Simulation summary

With DFT-LDA, we obtain for a 2D sheet of GeInSbSe4 (at the lattice parameters of GeBiSbSe4) (remark: doubtful: the gap is so narrow that the bands may be crossed or inverted) a computed smallest direct gap of 0.467 eV.

Calculations on α-gallium(III) oxide (R-3c) (external pressure of 15 GPa) with DFT (PBEsol) yield a computed smallest direct gap of 3.611 eV. Experiment gives Ga2O3 (α (corundum), R-3c) at ambient pressure a smallest direct gap of 5.3 eV.

With HSE06@PBE, we obtain for silver sulfide iodide (R32) a computed smallest direct gap of 1.863 eV. Experiment gives Ag3SI (α, Im-3m) an optical gap of 1.47 eV (298 K, quenched, photoacoustic spectroscopy).

With r2SCAN+rVV10, we obtain for brannerite-type zinc metavanadate a computed smallest direct gap of 2.471 eV. In experiments on it, the smallest direct gap is 2.6 eV (powder, diffuse reflectance).